Computed values

[r2SCAN+rVV10] tetragonal zinc indium sulfide (space group #82): bulk modulus K = 42 GPa
[r²SCAN] cubic Laves phase YCo2, spin-restricted: bulk modulus K = 145 GPa
[r²SCAN] monoclinic Na4Nb2SbAsO12 (space group #5): bulk modulus K = 118 GPa
[r2SCAN+rVV10] monoclinic KYHfTiO6 (space group #14): bulk modulus K = 124 GPa
[r2SCAN+rVV10] cubic boron nitride (space group #216): bulk modulus K = 395 GPa; vs measured: bulk modulus 358 GPa (zincblende)
[r²SCAN] orthorhombic Fe3RuOs4 (space group #38): bulk modulus K = 286 GPa
[r2SCAN+rVV10] monoclinic potassium trivanadate (space group #11): bulk modulus K = 39 GPa
[r²SCAN] triclinic V5O12 (space group #2): bulk modulus K = 45 GPa
[r²SCAN] monoclinic CuUVO6 (space group #14): bulk modulus K = 51 GPa
[r²SCAN] Co2WN3 (space group Cm): bulk modulus K = 147 GPa
[r²SCAN] trigonal Ca2MnO3 (space group #164): bulk modulus K = 129 GPa
[r2SCAN+rVV10] monoclinic Li7BiS2 (space group #12): bulk modulus K = 34 GPa
[r²SCAN] delafossite CuAlO2 (space group R-3m): bulk modulus K = 190 GPa; vs measured: bulk modulus 200 GPa (high-pressure X-ray diffraction)
[r2SCAN+rVV10] KCa4Hg2TlC16 (space group P3m1): bulk modulus K = 69 GPa
[r²SCAN] Hf3SnO8 (space group Pmmm): bulk modulus K = 221 GPa
[r²SCAN] hexagonal PtAg2 (space group #194): bulk modulus K = 154 GPa
[GGA-PBEsol] orthorhombic Ca8PbCu7F32 (space group #65): bulk modulus K = 73 GPa
[r²SCAN] rhombohedral Zr2FeAl3 (space group #166): bulk modulus K = 122 GPa
[r2SCAN+rVV10] gahnite (zinc aluminate): bulk modulus K = 216 GPa; vs measured: bulk modulus 204 GPa (spinel, powder, 298 K, isothermal, third-order Birch-Murnaghan fit, high-pressure X-ray diffraction)
[r2SCAN+rVV10] PbCdI4 (space group Pnma): bulk modulus K = 12 GPa
[r2SCAN+D4] hexagonal hafnium ditelluride (space group #186): bulk modulus K = 23 GPa
[r²SCAN] orthorhombic OsBeSi (space group #62): bulk modulus K = 247 GPa
[r2SCAN+U] brookite TiO2 (space group Pbca): bulk modulus K = 217 GPa; vs measured: TiO2 (rutile, P42/mnm): bulk modulus 215 GPa
[r2SCAN+U] tetragonal Ba3CaLaFe5O13 (space group #123): bulk modulus K = 137 GPa